Simulation summary

hybrid DFT (HSE06) predicts that Sn5C3 in I-42m has a calculated band gap of 0.00 eV. BEEF-vdW gives Heusler NbCo2Al in Fm-3m ((001) in-plane biaxial strain of +1.6%) a net magnetization of 0.50 μB/atom. Measurements on unstrained NbCo2Al (Fm-3m) find a saturation moment per atom of 0.338 μB (at 4.2 or 5 K). DFT (r2SCAN) gives Ti6N in P-31m ((0001) in-plane biaxial strain of +1.5%) an out-of-plane strain normal to (0001) of -0.898 %. DFT (PBEsol) predicts that ordered Hg0.5Cd0.5S in Cm has a lowest zone-center optical phonon frequency (negative if imaginary) of 25.01 1/cm. SG4 predicts that NiLa3O in Pm-3m has an incompressibility of 74 GPa. optB86b-vdW predicts that AuCu4In3 in Pmm2 has a D(E) averaged from about 0.4 eV below to about 0.4 eV above E_F of 0.400 states/eV per atom. DFT (PBEsol) predicts that Ag5Al3 in Cmmm has a lattice constant a of 6.721 angstrom, a lattice parameter b of 12.45 angstrom, a cell parameter along the c axis of 3.058 angstrom, a ρ_calc of 8.049 g/cc and an average distance from each atom to its closest neighbor of 2.712 angstrom. hybrid DFT (HSE06) predicts that SrPd2GeP in I4mm has a lowest zone-center optical phonon frequency (negative if imaginary) of 70.96 1/cm. hybrid DFT (HSE06) predicts that SnSi3CGe3 in Pm has a calculated band gap of 0.00 eV. DD-r2SCANH predicts that Cs2KMoI6 in Fm-3m has a largest local magnetic moment (spin contribution) of 2.617 μB. DFT (r2SCAN) gives ordered NaSi0.5Ge0.5H3 in Pm a ρ_calc of 1.878 g/cc, an average distance from each atom to its closest neighbor of 1.741 angstrom, a lattice constant a of 4.451 angstrom, a lattice parameter b of 4.954 angstrom, a cell parameter along the c axis of 6.166 angstrom and a lattice angle β of the conventional cell of 96.62 degrees. PET-MAD-S 1.6 (machine-learned potential) predicts that AgAlTe2 in I-42d has a volume per atom of 30.7 Å³/atom. In experiments on AgAlTe2 (I-42d), the volume is 29.31 Å³/atom (diffraction). PET-OMat-S (machine-learned potential) predicts that ordered Hf0.5Zr0.5Ni2Cu3 in Immm has a ΔH_f of -0.18 eV/atom. DFT (r2SCAN) gives ZnS in P3m1 a volume per atom of 19.6 Å³/atom. When ZnS (P63mc) is measured, the volume is 19.81 Å³/atom (diffraction). DD-PBE0 predicts that H5NBr2 in Imm2 (at the lattice parameters of H5NCl2) has a calculated direct band gap of 7.450 eV. DFT (r2SCAN) gives MgPb3Sn2Te6 in P3m1 a ρ_calc of 6.997 g/cc, an average distance from each atom to its closest neighbor of 3.168 angstrom, a lattice constant a of 4.510 angstrom, a cell parameter along the c axis of 22.22 angstrom and a mean distance between the tellurium site and the 6 closest atoms of 3.197 angstrom. DFT (PBEsol) gives ordered K0.5Li2.5H2At in C222 (remark: doubtful) an electron effective mass m* of 0.70 m₀. hybrid DFT (HSE06) predicts that ordered Cd0.5Hg0.25Zn0.25Se0.75S0.25 in Pmm2 ((001) in-plane biaxial strain of -2.4%) has a volume per atom of 26.1 Å³/atom. optPBE-vdW predicts that tetragonal AgInSe2 ((110) in-plane biaxial strain of +1.5%) has a lowest zone-center optical phonon frequency (negative if imaginary) of 22.75 1/cm. DFT (PBEsol) predicts that K2YBiSe3S in Pm has a volume per atom of 28.2 Å³/atom. DFT (PBEsol) gives MgZn2F6 in P-31m (at 16 GPa) a calculated direct band gap of 5.208 eV. AM05 predicts that Sr2YLuAg2Se6 in Cm has a calculated direct band gap of 0.781 eV. MACE-MPA-0 (machine-learned potential) predicts that Ba2Y2O5 in C2/m ([100] axis strained uniaxially by -4.5%) has a volume per atom of 17.6 Å³/atom. rev-vdW-DF2 predicts that MnWF6 in R-3 has a net magnetization of 0.38 μB/atom.